{"formula": "half-Heusler VRuSb", "sg": "F-43m", "case": "(110) surface, 6.3 Å film", "xc": "PBEsol", "theoretical band gap [eV]": 0.00}
{"formula": "orthorhombic EuZn₂Si₂", "sg": "Fmmm, #69", "xc": "mBEEF", "net moment [μB per atom]": 1.40}
{"formula": "trigonal La₉In₃C₂", "sg": "P3̄m1, #164", "xc": "r²SCAN", "lattice constant a [Å]": 7.326, "lattice constant c [Å]": 9.032}
{"formula": "rhombohedral NaLuSe₂", "sg": "R3̄m, #166", "xc": "MACE-MPA-0 (machine-learned potential)", "volume [Å³ per atom]": 25.0}
{"formula": "tetragonal Co₂PtNi₂", "sg": "I4/mmm, #139", "case": "(110)-oriented surface, 5.5-Å-thick slab", "xc": "HSE03", "remark": "doubtful: it includes the strain energy of another functional's geometry", "surface energy [J/m²]": 1.39}
{"formula": "PdAu4Ag3", "case": "(100) film, about 10 Å thick ({110} on the underlying tetragonal axes), with Li for the outermost Ag", "xc": "PBEsol", "mean distance to the nearest neighbour [Å]": 2.794, "height between the outermost atoms [Å]": 8.292, "distance from a replaced site to the nearest atom of the rest of the film [Å]": 2.801}
{"formula": "tetragonal Nb₄ZnSi", "sg": "P4/mcc, #124", "case": "(101)-oriented surface, 5.9-Å-thick slab", "xc": "r²SCAN", "surface energy [J/m²]": 2.43}
{"formula": "rhombohedral ScBr₃", "sg": "R3̄, #148", "case": "atomically thin sheet, 3-layer", "xc": "rVV10", "electron affinity [eV]": 4.41}
{"formula": "CuGa5O8", "sg": "F-43m", "case": "neutral Ga vacancy (6-fold site), 28-atom cell", "xc": "HSE06", "density of states within about 0.4 eV of the Fermi level [states/eV per atom]": 0.008, "net spin moment of the cell [μB]": 3, "largest spin moment on one atom [μB]": 0.928}
{"formula": "cubic Pt₇Sb", "sg": "Fm3̄m, #225", "case": "antimony-site indium, doped with 25% indium", "xc": "r²SCAN", "lattice constant a [Å]": 7.983, "mean distance from the doped site to its 12 nearest neighbours [Å]": 2.821, "change in volume per atom [%]": -0.244}
{"formula": "LiAgCl2", "sg": "I-42d", "xc": "HSE06", "theoretical widest gap near the Fermi level [eV]": 4.114, "theoretical gap between filled and empty levels [eV]": 4.114}
{"formula": "trigonal Ti₂N", "sg": "P3̄1m, #162", "case": "(101̄0)-oriented surface, 11.8-Å-thick slab", "xc": "HISS", "density of states within about 0.2 eV of the Fermi level [states/eV per atom]": 0.392}
{"formula": "monoclinic SrBiO₂Br", "sg": "P2₁/m, #11", "case": "(010)-oriented surface, 8.5-Å-thick slab", "xc": "TASK", "ionization potential [eV]": 5.85}
{"formula": "monoclinic TaPt₃Ni", "sg": "C2/c, #15", "xc": "HSE06", "density of states within about 0.2 eV of the Fermi level [states/eV per atom]": 0.548}
{"formula": "cubic Cs₂PoBr₆", "sg": "Fm3̄m, #225", "case": "neutral polonium vacancy defect, 36-atom simulation cell", "xc": "r²SCAN", "mean outward shift of the defect site's first shell of neighbours [Å]": -0.171, "largest shift of a host atom [Å]": 0.171}
{"formula": "Zr2Sn", "sg": "Pnma", "case": "(001) surface, 9.1 Å film", "xc": "HSE06", "density of states within about 0.2 eV of the Fermi level [states/eV per atom]": 0.736}
{"formula": "Pb3CdS2Se2", "sg": "R-3m", "case": "(10-10) surface, 3.6 Å film", "xc": "HSE06", "theoretical band gap [eV]": 0.75}
{"formula": "orthorhombic Rh₃Co₇", "sg": "Amm2, #38", "xc": "GAM", "density of states within about 0.2 eV of the Fermi level [states/eV per atom]": 0.849, "spin polarisation near the Fermi level [%]": -64.77, "largest spin moment on one atom [μB]": 1.929}
{"formula": "Mg2IrSi2", "sg": "P4/mbm", "case": "(100) surface, 6.2 Å film", "xc": "PBEsol", "density of states within about 0.2 eV of the Fermi level [states/eV per atom]": 0.466}
{"formula": "trigonal In₃PAs₂", "sg": "P3̄m1, #164", "case": "(101̄0)-oriented surface, 6.8-Å-thick slab", "xc": "MS-B86bl", "remark": "doubtful: it includes the strain energy of another functional's geometry", "surface energy [J/m²]": 0.46}
{"formula": "trigonal PtCu₄Ga", "sg": "P3̄m1, #164", "xc": "r²SCAN", "volume [Å³ per atom]": 12.7}
{"formula": "rhombohedral SiP", "sg": "R3m, #160", "case": "atomically thin sheet, 4-layer", "xc": "HSE12", "theoretical smallest direct gap [eV]": 2.836, "experiment": "bulk SiP (Cmc21): band gap 1.71 eV"}
{"formula": "In2Al4As5Sb", "sg": "P3m1", "case": "Sn substituting for Al (site 2 of 4), 1 in 16", "xc": "LDA", "remark": "doubtful: the moment doesn't fit the electron count, so bands are partly filled on this k-mesh", "net spin moment of the cell [μB]": 0.555, "largest spin moment on one atom [μB]": 0.130}
{"formula": "monoclinic La₂Ti₂SiO₉", "sg": "C2/m, #12", "case": "lanthanum-site calcium (19-fold site), 1 out of 4", "xc": "HSE06", "remark": "doubtful", "theoretical widest gap near the Fermi level [eV]": 2.260}
{"formula": "cubic Sc₄C₃", "sg": "I4̄3d, #220", "case": "carbon-site germanium, 1 out of 12", "xc": "r²SCAN+D3(BJ)-ATM", "theoretical widest gap near the Fermi level [eV]": 0.378, "theoretical gap between filled and empty levels [eV]": 0.378}
{"formula": "trigonal MgCd₃Se₃Te", "sg": "P3m1, #156", "xc": "MACE-MPA-0 (machine-learned potential)", "lowest optical phonon at the zone centre (negative if imaginary) [cm⁻¹]": 25.93}
{"formula": "trigonal Ba₃Cu₄P₄", "sg": "P3̄m1, #164", "case": "neutral phosphorus vacancy defect (4-fold site), 33-atom simulation cell, with respect to the elemental phases", "xc": "PBEsol", "defect formation energy [eV]": 0.73}
{"formula": "5H-CaAlSi", "sg": "P6̄m2, #187", "case": "calcium-site zirconium (site 3 of 3), 1 out of 15", "xc": "r²SCAN", "substitution energy [eV]": 0.37}
{"formula": "tetragonal NbIn", "sg": "I4/mmm, #139", "xc": "HSE06", "density of states within about 0.4 eV of the Fermi level [states/eV per atom]": 0.512}
{"formula": "LaPt4Ni", "sg": "P6/mmm", "xc": "PET-OMat-S (machine-learned potential)", "shear modulus (Hill average) [GPa]": 73.24, "Young's modulus (Hill average) [GPa]": 191.8, "elastic constant C11 [GPa]": 256.9, "elastic constant C12 [GPa]": 119.6, "elastic constant C13 [GPa]": 116.2, "elastic constant C33 [GPa]": 295.5}
{"formula": "rhombohedral Mg₃Zn₄Se₇", "sg": "R3m, #160", "case": "selenium-site sulfur (site 7 of 7), 1 out of 21", "xc": "optB88-vdW", "remark": "doubtful: it includes the strain energy of another functional's geometry", "substitution energy [eV]": -0.55}
{"formula": "monoclinic MnSn₂O₂Cl₂", "sg": "C2/m, #12", "case": "atomically thin sheet, 1L", "xc": "vdW-DF-cx", "remark": "not the ground state; doubtful: it includes the strain energy of another functional's geometry", "energy of formation [eV per atom]": -1.29}